Calculated properties

- zinc-blende gallium phosphide: HSE06@PBE computed largest spacing between adjacent energy levels near the Fermi level 2.328 eV, computed energy gap between occupied and unoccupied states 2.328 eV; vs experiment: band gap = 2.24 eV (sphalerite, 298 K)
- Hf2ZrTiO8 (hafnium zirconium titanium oxide) (P-42m, no. 111), substitutional Ta on the Zr site (TaZr), 1-in-4 replacement: SevenNet-0 (machine-learned potential) substitution energy 1.7 eV
- intermetallic CoAg (11-20) (R-3m, no. 166), 5.4 Å thin film: WC (remark: doubtful: it includes the strain energy of another functional's geometry) E_surf 1.6 J/m2
- InGaP2 (indium gallium phosphide) (Pmn21, no. 31), (100) facet, 4.0 Å thin film: LDA (remark: doubtful: it includes the strain energy of another functional's geometry) E_surf 0.7 J/m2
- MoSi2-type Zr2Cu (001), 11.0 Å thin film: r2SCAN mean nearest-neighbour (NN) spacing 2.816 Å, slab thickness between the outermost nuclei 8.824 Å, shortest interatomic distance 2.799 Å
- 1T-tin disulfide, 2D sheet, thickness of 2 layers: PBE+D3 ionisation energy 6.9 eV; vs experiment: SnS2 (P-3m1): ionisation energy = 6.44 eV (single crystal, 300 K, slight surface contamination, possible band bending, XPS)
- BiSbAsPO8 (Pm): PBEsol reciprocal of the direction-averaged inverse hole effective mass 0.932 m_0, highest zone-center phonon frequency of the computed cell 1009 cm⁻¹
- PbO-type iron telluride, 2D sheet, thickness of 3 layers: PBE+D3(BJ) vacuum work function 4.3 eV; vs experiment: FeTe (P4/nmm): work function = 4.43 eV (film, 10 layers, (001) face, UPS)
- TiFeB2 (titanium iron boride) (Pmn21, no. 31): WC (remark: not the ground state) density of states N(E) averaged over approximately EF ± 0.2 eV 0.602 states/eV per atom, spin polarization P close to the Fermi level 5.91 %, maximum spin magnetic moment on a single atom 1.260 μ_B
- GeSiO4 (Cmmm), (010) surface, 6.1 Å film: HSE06@PBE computed E_gap 4.4 eV
- FeSi-type ruthenium monosilicide (001) (P213, no. 198), 7.1 Å thin film: HSE06 (remark: doubtful) vacuum work function 4.7 eV
- NaScSTe (R3m): PET-OMAD-S (machine-learned potential) wavenumber of the lowest-lying optical phonon at the Brillouin zone centre (negative if imaginary) 119.3 cm⁻¹
- wurtzite aluminum nitride (10-10), 5.4 Å thin film: PBE+D3(BJ) ionisation energy 5.6 eV; vs experiment: AlN (P63mc): ionisation energy = 9.5 eV (air-exposed epitaxial film, unchanged after sputter and anneal, synchrotron ARUPS)
- Li4Zn4AsP3 (P-43m), Al substituting for Zn, 1 in 8: PET-MAD-S 1.6 (machine-learned potential) substitution energy 0.2 eV
- AlSi2 (R-3m): PBEsol (remark: doubtful) density of states N(E) averaged over approximately EF ± 0.4 eV 0.329 states/eV per atom
- TiTaC2 (titanium tantalum carbide) (R-3m, no. 166), neutral Ti vacancy (VTi), vs. pure elements, 28 atoms/cell: PBEsol formation enthalpy 6.8 eV
- Ga4InAlP4As2 (010) (Cm, no. 8), 11.9 Å thin film: PBEsol electron affinity χ 4.4 eV
- intermetallic W3Mo2 (110) (C2/m, no. 12), 8.4 Å thin film: PET-OMAD-S (machine-learned potential) E_surf 3.5 J/m2
- diamond cubic Si (Fd-3m), In substituting for Si, 1 in 32: SCAN (remark: doubtful: it includes the strain energy of another functional's geometry) substitution energy 1.4 eV
- Si9C (R3m, no. 160), neutral Si vacancy (VSi) (site 3 of 9), cell size N_atoms = 40: r2SCAN density of states N(E) averaged over approximately EF ± 0.4 eV 0.105 states/eV per atom
- LaYNb2O8 (lanthanum yttrium niobium oxide) (C2, no. 5), neutral O vacancy (VO) (site 4 of 4), vs. pure elements, 24 atoms/cell: SevenNet-0 (machine-learned potential) formation enthalpy 6.0 eV
- BPC2 (P2221, no. 17): PET-OMat-S (machine-learned potential) (remark: without LO-TO splitting) top zone-centre optical mode 1003 cm⁻¹
- D022 tantalum trialuminide (100) (I4/mmm, no. 139), 7.7 Å thin film: PBE mean nearest-neighbour (NN) spacing 2.713 Å, slab thickness between the outermost nuclei 5.885 Å, shortest interatomic distance 2.678 Å
- rutile TiO2 (P42/mnm), (001) surface, 14.6 Å film: r2SCAN ionisation energy 6.3 eV; vs experiment: ionisation energy = 7.57 eV (single crystal, (001) face, UPS work function plus XPS valence-band edge)
- palladium ditelluride, thin (10-10)-oriented layer, ca. 11 Å thick, outermost tellurium exchanged for sulfur: PBEsol vacuum work function 5.3 eV
- intermetallic Co2PdNi (11-20) (R-3m, no. 166), 6.4 Å thin film: EAM (force field) E_surf 1.9 J/m2
- hafnium oxide (101) (P42/nmc, no. 137), 11.7 Å thin film: rSCAN computed E_gap 4.7 eV; vs experiment: bulk HfO2 (amorphous): band gap = 5.7 eV (electron energy loss spectroscopy)
- Si2CGe (I-42d), (110) surface, 5.3 Å film: PBEsol vacuum work function 4.7 eV
- SnSi5C6 (Cm, no. 8): PBEsol volume 11 A^3/atom
- intermetallic TaZrCu (100) (I4mm, no. 107), 7.2 Å thin film: PBEsol density of states N(E) averaged over approximately EF ± 0.2 eV 1.066 states/eV per atom
- MgSn2O4 (magnesium tin oxide) (Imma, no. 74), neutral Mg vacancy (VMg), vs. pure elements, 28 atoms/cell: r2SCAN (remark: doubtful: it includes the strain energy of another functional's geometry) formation enthalpy 4.0 eV
- Ga3AlN4 (gallium aluminum nitride) (Pm, no. 6), neutral N vacancy (VN) (site 3 of 4), vs. pure elements, 32 atoms/cell: LDA (remark: doubtful: it includes the strain energy of another functional's geometry) formation enthalpy 4.7 eV